DFT results

PtSi2C2Sn (space group No. 44) was studied in PBE, where its cell length a equals 3.075 Å, its length of lattice vector b equals 3.221 Å, its cell length c equals 17.40 Å, its calculated density equals 7.592 g/cm^3, its average nearest-neighbour interatomic distance equals 2.009 Å and its smallest first-neighbour distance of platinum equals 2.387 Å.
Within PBE, Ge3N2P2 (space group Pm) (+2% biaxial strain in the (001) plane, other dimensions held) is found to have a computed VBM–CBM gap of 0.00 eV.
Pb2TiVO6 (space group No. 123) was studied in LDA, where its formation energy from the elements equals -2.39 eV atom⁻¹.
Within PET-OMat-S (machine-learned potential), a 2D sheet of WAsBr (under an in-plane biaxial strain of +1%) is found to have a strain energy of 1.666 meV atom⁻¹ and an avg. in-plane σ2D (tension > 0) of 0.782 N/m.
CsSnI2Br (space group P4/mmm) was studied in revPBE, where its computed lowest direct band-gap energy E_dir equals 0.659 eV. When CsSnI2Br (alloy, Pm-3m) is measured, the band gap is 1.41 eV (film, 295 K, diffuse reflectance).
Within r2SCAN, A15 Mo3Ga (space group Pm-3n) is found to have a density of states within about 0.2 eV of the Fermi energy of 0.444 states/eV per atom.
Within PBE, CsYHf2O6 (space group No. 123) is found to have a computed VBM–CBM gap of 2.92 eV.
MgZnO2 (space group Fmm2) was studied in rigid-ion Morse (force field), where its volume equals 11.9 Å3/atom.
Within r2SCAN, CoNiCu2 (space group No. 25) (+0.5% axial strain in the [001] direction) is found to have a net magnetization of 0.58 μB/atom.
Within PBE, β-tin (at p = 2 GPa) is found to have an ab-plane ρ × λ of 7.726 10⁻¹⁶ Ω m² and an out-of-plane (c-axis) ρλ product of 8.909 10⁻¹⁶ Ω m².
WNbMo2 (space group No. 44) was studied in PET-OMat-S (machine-learned potential), where its volume equals 16.4 Å3/atom.
AgPd2AuSb2 (space group P3m1) was studied in LDA, where its density of states within about 0.2 eV of the Fermi energy equals 0.406 states/eV per atom.
V2Te3 (space group No. 148) was studied in PET-OMat-S (machine-learned potential), where its minimum optical phonon frequency ω_min at the Γ point (imaginary modes negative) equals -37.41 1/cm.
Zr2VN3 (space group No. 164) was studied in PET-OMat-S (machine-learned potential), where its modulus of rigidity (Hill average) equals 125.2 GPa, its Young's modulus (Voigt–Reuss–Hill average) equals 319.2 GPa, its single-crystal elastic constant C11 equals 379.6 GPa, its single-crystal elastic constant C12 equals 144.8 GPa, its single-crystal elastic constant C13 equals 174.8 GPa and its single-crystal elastic constant C33 equals 380.4 GPa.
Ti3C2Si MAX phase was studied in PBE (remark: doubtful: it includes the strain energy of another functional's geometry), where its formation energy from the elements equals -0.86 eV atom⁻¹.
Within PET-OMat-S+D3(BJ) (machine-learned potential), Al2NP (space group R3m) (remark: without LO-TO splitting) is found to have a highest optical phonon frequency at Γ of 651 1/cm.
Within r2SCAN, Ti4IrNi3Si4 (space group No. 6) is found to have a formation energy from the elements of -0.91 eV atom⁻¹.
Pd3Nb2Se8 (space group No. 55) (-1.2% axial strain in the [100] direction) was studied in PBEsol, where its cell length a equals 10.60 Å, its length of lattice vector b equals 15.09 Å, its cell length c equals 3.547 Å, its calculated density equals 6.655 g/cm^3, its average nearest-neighbour interatomic distance equals 2.467 Å and its smallest first-neighbour distance of selenium equals 2.421 Å.
Within PBE, Ga2AlSb3 (space group No. 44) is found to have a longest Ga–X distance (X = first-shell neighbor) of 2.693 Å.
Within PBEsol, rutile hafnium oxide (-2% axial strain in the [100] direction) is found to have a strain energy of 2.154 meV atom⁻¹ and a uniaxial stress (tension positive) of -2.626 GPa.
Within PBE+D3(BJ), CdSe (cadmium selenide) (space group No. 194) is found to have a volume of 27.3 Å3/atom. Measurements on CdSe (P63mc) find a volume of 28.05 Å³/atom (diffraction).
In2GaAl2Sb5 (space group No. 8) ((001)-plane biaxial strain: -3%) was studied in HSE06@PBE, where its computed VBM–CBM gap equals 0.92 eV.
Within SevenNet-0 (machine-learned potential), PbCaSn2O6 (space group No. 123) (at p = 8 GPa) is found to have a volume of 13.1 Å3/atom.
Within rSCAN, GaAl3B2As6 (space group Cm) (-1.5% biaxial strain in the (001) plane, other dimensions held) is found to have a hole effective mass (harmonic mean over directions) of 0.255 mₑ.
V2Ni (space group Fm-3m) (at 12 GPa) was studied in LDA, where its volume equals 12.8 Å3/atom.
WMoSSe3 (space group P3m1) (+2% uniaxial strain along [11-20]) was studied in rSCAN, where its computed VBM–CBM gap equals 0.67 eV.
GeSb2S2Te2 (space group No. 160) was studied in HSE06 (remark: doubtful: the gap is so narrow that the bands may be crossed or inverted), where its computed VBM–CBM gap equals 0.06 eV.
Within PBEsol+D3, orthorhombic magnesium germanium nitride (space group No. 33) (-2.25% (001) biaxial strain, out-of-plane dimension fixed) is found to have a hole effective mass (harmonic mean over directions) of 0.632 mₑ, a strain energy of 14.66 meV atom⁻¹ and a ⟨σ∥⟩ (tension positive) of -9.263 GPa.
TlGaTe2 (thallium gallium telluride) (space group No. 123) was studied in r2SCAN, where its density of states within about 0.2 eV of the Fermi energy equals 0.562 states/eV per atom and its average Fermi velocity equals 5.082 10⁵ m/s.
Ti4CdAlC2 (space group No. 187) ((10-10)-plane biaxial strain: +1.6%) was studied in PBEsol (remark: doubtful), where its smallest first-neighbour distance of cadmium equals 3.046 Å.
ZrTi3O8 (space group No. 10) was studied in GFN1-xTB (tight binding), where its hole effective mass (harmonic mean over directions) equals 0.920 mₑ.
PbTiCl6 (space group No. 146) ((0001)-plane biaxial strain: +2%) was studied in rev-vdW-DF2, where its volume equals 28.3 Å3/atom.